formula; space group; case; functional; remark; result; experiment
ZnSiSb₂; R3m; (11-20) slab, slab thickness = 6.4 Å; GGA-PBEsol; -; "mean distance to the closest neighbouring atom 2.552 angstrom; distance between the top and bottom atomic planes of the slab 5.004 angstrom; minimum nearest-neighbour distance 2.406 angstrom"; -
W3Ag; Cmmm; (010) surface, 8.8 Å film; PW91; doubtful: it includes the strain energy of another functional's geometry; surface energy γ 2.3 J m-2; -
LiGaS2; P-3m1; -; GGA-PBEsol; -; volume 16 Å³/atom; LiGaS2 (Pna21): volume = 19.90 Å³/atom (diffraction)
cerussite (PbCO₃); Pnma; (0 1 0) slab, slab thickness = 5.2 Å; GGA-PBEsol; -; ionisation energy 6.7 eV; -
Zr₂SrBaO₆; I-42m; -; PET-OMAD-S (machine-learned potential); -; volume 14 Å³/atom; -
TiSSe; P3m1; 2D slab, layer count 2; LDA; doubtful; WF 5.6 eV; -
Pd₂GdP₂; I4/mmm; -; GGA-PBE; -; "lattice constant a 4.124 angstrom; lattice constant c 9.929 angstrom; volumetric mass density 8.497 g/cm3; mean distance to the closest neighbouring atom 2.502 angstrom; minimum nearest-neighbour distance 2.218 angstrom"; a = 4.081, c = 9.858 Å (ThCr2Si2 type, X-ray powder diffraction)
NiCoFe₂; P4/mmm; -; GGA-PBEsol; -; formation energy per atom 0.0 eV atom⁻¹; -
zinc-blende AlN; -; Zn dopant on an Al site, 12.5% Zn-doped; r²SCAN; -; "total magnetization of the cell 1 Bohr magnetons; largest single-site spin moment (m_max) 0.101 Bohr magnetons"; -
PdAu; R-3m; (11-20) surface, 5.6 Å film; GGA-PBE; -; WF 5.1 eV; -
V₂ZrO₆H₂; P-3m1; -; MACE-MPA-0+D3(BJ) (machine-learned potential); doubtful: it relaxed to a cell whose proportions differ from the given one's by over 8%; "VRH shear modulus G 17.14 GPa; Hill-averaged Young's modulus 45.37 GPa; C11 123.9 GPa; C12 60.71 GPa; C13 23.70 GPa; C33 31.24 GPa"; -
Ga₂In₃P₃As₂; Imm2; (0 1 0) slab, slab thickness = 8.2 Å; GGA-PBEsol; -; electron affinity χ 4.1 eV; -